At the PBEsol level, trigonal AlBaGeH (space group P3m1, no. 156) shows a lattice constant a of 4.328 Å, a lattice constant c of 5.089 Å, a density of 4.785 g/cm³ and a mean distance to the nearest neighbour of 2.148 Å. Measurements on AlBaGeH (P3m1) find a = 4.345, c = 5.216 Å (300 K, diffraction).

According to RPBE, orthorhombic TiHfGe2O8 (space group Immm, no. 71) has a volume of 11.0 Å³/atom.